Calculations on WMoS4 (R3m) (+2.4% biaxial strain in the (0001) plane) with MACE-MPA-0+D3(BJ) (machine-learned potential) yield an average volume per atom of 18.3 Å^3/atom.
Calculations on TiNbAl6 (C2/m) (biaxially strained by -2% in the (100) plane) with LDA yield an average volume per atom of 14.8 Å^3/atom.
Calculations on CdSeO3 (Pnma) with PBEsol yield an average volume per atom of 11.8 Å^3/atom. As measured, it has a volume of 13.43 Å³/atom (298 K, diffraction).
Calculations on Hf3PtSi4 (Pm) with PET-OMat-S (machine-learned potential) yield an average volume per atom of 17.0 Å^3/atom.
Calculations on HfTi3O8 (P-4m2) with r2SCAN yield an average volume per atom of 10.1 Å^3/atom.
With PET-OMat-S (machine-learned potential), we obtain for Pb2HgSe3 (P-3m1) an average volume per atom of 28.1 Å^3/atom.
Calculations on double perovskite MgPb2TeO6 (Fm-3m) with MACE-MPA-0 (machine-learned potential) yield an average volume per atom of 13.2 Å^3/atom. As measured, MgPb2TeO6 (Fm-3m) has a volume of 12.79 Å³/atom (diffraction).
Calculations on PtNiTe2 (R3m) (+1% biaxial strain in the (0001) plane) with LDA yield an average volume per atom of 20.5 Å^3/atom.
Calculations on Y2Mn2O7 (Fd-3m) (FM) with PBEsol yield an average volume per atom of 10.9 Å^3/atom. Measurements on Y2Mn2O7 (Fd-3m) find a volume of 11.06 Å³/atom (298 K, diffraction).
With PBEsol, we obtain for Li3As (Fm-3m) an average volume per atom of 14.3 Å^3/atom. Measurements on Li3As (P63/mmc) find a volume of 16.27 Å³/atom (diffraction).
Calculations on HfZr3O8 (Immm) with SevenNet-l3i5+D3(BJ) (machine-learned potential) yield an average volume per atom of 13.0 Å^3/atom.
With PET-OMAD-S (machine-learned potential), we obtain for Nb2O5 (I4/mmm) an average volume per atom of 18.8 Å^3/atom. Experiment gives Nb2O5 (C2/c) a volume of 11.91 Å³/atom (diffraction).
With PET-OMat-S (machine-learned potential), we obtain for Li2O3 (Pn-3m) an average volume per atom of 8.9 Å^3/atom.
Calculations on SbBN2 (P-3m1) (+1.5% uniaxial strain along [0001]) with rev-vdW-DF2 yield an average volume per atom of 14.3 Å^3/atom.
Calculations on Zn6SeS2Te3 (P31m) with PET-OMat-S (machine-learned potential) yield an average volume per atom of 25.4 Å^3/atom.
With PET-OMat-S (machine-learned potential), we obtain for TaSi5Ge6 (P-4m2) (at 2 GPa) an average volume per atom of 22.0 Å^3/atom.